Simulation summary

Compound; Space group; System; Functional; Remark; Result; lab value
CaCoGe; P4/nmm, #129; at p = 9 GPa; mBEEF; -; density of states within about 0.2 eV of the Fermi level 0.494 states/eV per atom; -
yttrium monosulfide; Fm3̄m, #225; at the lattice parameters of LaS; DFT-HSE06; -; "density of states within about 0.2 eV of the Fermi level 0.516 states/eV per atom; mean Fermi velocity 7.982 10⁵ m/s; shear modulus (Hill average) 24.36 GPa; Young's modulus (Hill average) 60.64 GPa; elastic constant C11 90.46 GPa; elastic constant C12 14.11 GPa"; unstrained YS (Fm-3m): shear modulus = 48.88 GPa (single crystal, isotropic average of ultrasonic single-crystal elastic constants), Young's modulus = 125.5 GPa (single crystal, isotropic average of ultrasonic single-crystal elastic constants), C11 = 250 GPa, C12 = 20 GPa
Co₂CuAl₃; P3m1, #156; -; DFT (LDA); -; "density of states within about 0.2 eV of the Fermi level 0.723 states/eV per atom; spin polarisation near the Fermi level -43.42 %; largest spin moment on one atom 1.643 μB; magnetocrystalline anisotropy (positive for an easy axis) 0.039 meV/atom; magnetocrystalline anisotropy per volume (positive for an easy axis) 0.484 MJ/m³; orbital moment of the most magnetic element 0.096 μB"; -
CaMg₂La; Fm3̄m, #225; -; DFT (LDA); -; "density of states within about 0.2 eV of the Fermi level 1.003 states/eV per atom; mean Fermi velocity 3.272 10⁵ m/s"; -
Mn3Sn; P63/mmc; at 2 GPa; HSE12s; -; "density of states within about 0.2 eV of the Fermi level 0.456 states/eV per atom; spin polarisation near the Fermi level -49.26 %; largest spin moment on one atom 3.869 μB"; Mn3Sn (P63/mmc) at ambient pressure: ordered moment = 3 μB (for Mn, by neutron diffraction)
Ti2Co; I4/mcm; -; MS-B86bl; -; density of states within about 0.2 eV of the Fermi level 1.166 states/eV per atom; -
CoPdAu2Sn4; C2/m; -; DFT-PBEsol; -; density of states within about 0.2 eV of the Fermi level 0.513 states/eV per atom; -
Ti₃SnC; Pm3̄m, #221; -; DFT-PBEsol; -; density of states within about 0.2 eV of the Fermi level 1.091 states/eV per atom; -
V₅Te₂; I4/mmm, #139; at the lattice parameters of Ta₅Te₂; OFR2; -; density of states within about 0.2 eV of the Fermi level 1.107 states/eV per atom; -
Rh₅Pt₄; I4/mmm, #139; +1.5% axial strain in the [110] direction; DFT-r2SCAN; -; "density of states within about 0.2 eV of the Fermi level 1.698 states/eV per atom; energy relative to the unstrained cell 2.556 meV/atom; uniaxial stress, positive in tension 3.804 GPa"; -
InGa₂B₂Bi₅; R3m, #160; -; rVV10; -; density of states within about 0.2 eV of the Fermi level 0.192 states/eV per atom; -
Cr₄Mg; I4/m, #87; at the lattice parameters of Cr₄Al; WC; -; density of states within about 0.2 eV of the Fermi level 0.824 states/eV per atom; -
AuCu; Pm3̄m, #221; (001) in-plane biaxial strain of +1.2%; DFT-HSE06; -; "density of states within about 0.2 eV of the Fermi level 0.229 states/eV per atom; mean Fermi velocity 15.56 10⁵ m/s"; -
ZrCoNiZn; F222, #22; (110) in-plane biaxial strain of -1.5%; DFT-r2SCAN; -; "density of states within about 0.2 eV of the Fermi level 0.610 states/eV per atom; mean Fermi velocity 3.454 10⁵ m/s; energy relative to the unstrained cell 4.389 meV/atom; mean in-plane stress, positive in tension -2.804 GPa"; -
Mg₂LaSi₂; P4/mmm, #123; -; MS2; -; density of states within about 0.2 eV of the Fermi level 0.320 states/eV per atom; -
Cu2Zn3Ga3; R32; on the lattice of Ag2Zn3Ga3; DFT-PBEsol; -; density of states within about 0.2 eV of the Fermi level 0.232 states/eV per atom; -
NbSnAs; P4/nmm, #129; at the lattice parameters of NbGeAs; vdW-DF-C09; -; density of states within about 0.2 eV of the Fermi level 0.293 states/eV per atom; -
La₂OsRhSi₄; Amm2, #38; +2% axial strain in the [100] direction; MS0; -; density of states within about 0.2 eV of the Fermi level 0.420 states/eV per atom; -
Sc₆In₂CN; P4/mmm, #123; -; BLYP; -; density of states within about 0.2 eV of the Fermi level 0.412 states/eV per atom; -
Sc4ZrN5; I4/m; +0.5% biaxial strain in the (100) plane; DFT-HSE06; -; "density of states within about 0.2 eV of the Fermi level 0.124 states/eV per atom; energy relative to the unstrained cell 0.906 meV/atom; mean in-plane stress, positive in tension 2.526 GPa"; -
La2Au2AlInGa4; Pmm2; -; DFT (LDA); -; density of states within about 0.2 eV of the Fermi level 0.295 states/eV per atom; -
Cs₂RbNbOF₅; I4mm, #107; -; rVV10; doubtful: a missing or small moment may come from starting with too little spin, or none; density of states within about 0.2 eV of the Fermi level 0.548 states/eV per atom; -
SO2; P42/mnm; -; DFT-r2SCAN; -; density of states within about 0.2 eV of the Fermi level 0.099 states/eV per atom; -
SbPTe; P4/nmm; -; HSE12; doubtful; density of states within about 0.2 eV of the Fermi level 0.449 states/eV per atom; -